DFT results

Compound; Space group; Functional; Result; experimental value
Ca2LaNiPt8; R-3m; r²SCAN; sizes of spin moments (with spin-orbit coupling, Ni) 0.03 μB; -
CaLaAsS; R3m; HSE; "calculated least direct gap 1.63 eV; calculated band gap with spin-orbit coupling 1.10 eV"; -
FeGeNi2O6; P1; r2SCAN+U; "electron mass (at 2° from c) 1.4 m_e; electron mass (along a) 7.7 m_e"; -
BCs2KO3; C2; r2SCAN shifted to the HSE06 gap; "refractive index at 589 nm (at 35° from c) 1.67; refractive index at 589 nm (at 23° from a) 1.69; refractive index at 589 nm (along b) 1.69"; -
LaSe3Sr2; P-3m1; r2SCAN+rVV10; "interband ε2 (0.5 eV) 0.19; interband ε2 (0.75 eV) 2.9; interband ε2 (1 eV) 11; interband ε2 (1.25 eV) 2.9; interband ε2 (1.5 eV) 1.2; interband ε2 (2 eV) 2.9"; -
copper(II) hexafluoroantimonate; P-1; r2SCAN+U+rVV10; "mean Bader basin volume (Cu) 8.7 Å³; mean Bader basin volume (Sb) 8.3 Å³; mean Bader basin volume (F) 13.8 Å³"; -
manganese silicon telluride; P-31c; HSE; calculated band gap 1.2 eV; -
CaMnCoSi2; I-4m2; r²SCAN; "shear modulus 70.3 GPa; Young's modulus 166 GPa; Poisson ratio 0.18; density 4.41 g/cm³; hydrostatic bulk modulus 86.2 GPa; universal anisotropy index 0.28"; -
AgCa2Ga2; C2/m; r²SCAN; elastic constant (C46) 4.3 GPa; -
La6Cu2Al; Immm; r²SCAN; resistivity times mean free path along worst axis 29.5 ×10⁻¹⁶ Ω m²; -
AgCl6MgNi; C2/c; r2SCAN+U; "states at the Fermi level per eV per atom of its element (Ag 4d) 0.15; states at the Fermi level per eV per atom of its element (Ni 3d) 0.040; states at the Fermi level per eV per atom of its element (Cl 3p) 0.085"; -
Hf3VZn8; R3m; r²SCAN; "magnetisation 0.085 T; spin polarisation at Fermi level -3 %"; -
sodium tetrathiovanadate; P-42_1c; r²SCAN; "nearest neighbours (V–S) 2.13 Å; nearest neighbours (Na–S) 2.82 Å"; -
Al3Nb12Pd; Pmmm; r²SCAN; formation energy -0.2 eV/atom; -
La5ScSe6; C2/m; r2SCAN+rVV10; "permittivity at 633 nm (ε1) -1.5; permittivity at 633 nm (ε2) 2.5"; -
CoMnPt6; P4/mmm; r²SCAN; formation energy -0.3 eV/atom; -
KLaTiS4; P21/m; r2SCAN+rVV10; "electrons per atom (filled shells, S 3p) 4.7; band centre from the valence band top (filled shells, S 3p) -1.63 eV"; -
AlAu4Y2; R-3m; r²SCAN; calculated band gap 0.0 eV; -
Co2Ti2Zn; P4/mbm; r²SCAN; "largest spin moment within a sphere 0.74 μB; mean spin splitting in the top 1 eV of filled states 0.056 eV; mean spin splitting in the bottom 1 eV of empty states 0.057 eV; largest spin polarisation of a current 21 %; best other order less best altermagnet 6.2 meV per magnetic atom"; -
La2O7Pa2; Fd-3m; r²SCAN; "electron density of states mass 36 m_e; effective density of conduction states at 300 K 5.4e+21 per cm³; distance to the next conduction band 0.00 eV; hole mass 2.2 m_e; hole density of states mass 2.1 m_e; effective density of valence states at 300 K 7.7e+19 per cm³"; -
CoGa2O8Te; Cmmm; r2SCAN+U; "mean Bader basin volume (Co) 6.8 Å³; mean Bader basin volume (Ga) 6.8 Å³; mean Bader basin volume (Te) 8.5 Å³; mean Bader basin volume (O) 11.4 Å³"; -
Li2PdPtH6; R-3; r²SCAN; volume 9 Å³/atom; -
BaO6PdU; P-31c; r²SCAN; distance to the next valence band 0.00 eV; -
Ga5La3O14Sn; P321; r2SCAN shifted to the HSE06 gap; "refractive index at long wavelengths 1.88; electronic permittivity 3.55; refractive index at 589 nm 1.91; birefringence at long wavelengths 0.016; birefringence at 589 nm 0.016; Abbe number 44"; -
Mg2Pd3Sc; Cmmm; r²SCAN; "reflectance (450 nm) 43 %; reflectance (550 nm) 53 %; reflectance (633 nm) 65 %; reflectance (650 nm) 67 %"; -
Ta7Mo; Pmmm; r²SCAN; "states at the Fermi level per eV per atom of its element (Ta 5d) 0.90; states at the Fermi level per eV per atom of its element (Mo 4d) 0.70"; -
Li2ScIO6; R3; r²SCAN; "energy above hull 0.0 meV/atom; cohesive energy 4.42 eV/atom; density 4.49 g/cm³; formation energy with spin-orbit coupling -1.865 eV/atom"; -
AuInNiPd; F-43m; r²SCAN; "electrons per atom (filled shells, Ni 3d) 9.0; band centre from the Fermi level (filled shells, Ni 3d) -1.23 eV; electrons per atom (filled shells, Pd 4d) 9.4; band centre from the Fermi level (filled shells, Pd 4d) -3.11 eV; electrons per atom (filled shells, Au 5d) 9.7; band centre from the Fermi level (filled shells, Au 5d) -4.69 eV"; -
YBi2O4F; P4/mmm; r2SCAN shifted to the HSE06 gap; "calculated onset above band gap 0.29 eV; onset of direct absorption at 10 per μm 4.30 eV; direct absorption at 589 nm 0.00 per μm; efficiency of an ideal solar cell 0.5 μm thick by direct absorption 8.8 %"; -
lithium iron(III) pyrophosphate; C2; HSE; sizes of the largest moments within atomic spheres (Fe) 4.08 μB; LiFeP2O7 (P21): ordered moment 4.6 μB (for Fe, at 1.5 K)
Zr2AgGa2; P4/mbm; r²SCAN; "interband ε2 (0.5 eV) 54; interband ε2 (0.75 eV) 36; interband ε2 (1 eV) 27; interband ε2 (1.25 eV) 25; interband ε2 (1.5 eV) 24; interband ε2 (2 eV) 20"; -
F6MgRb3; I4/m; r²SCAN; "nearest neighbours (Mg–F) 1.96 Å; nearest neighbours (Rb–F) 2.69 Å"; -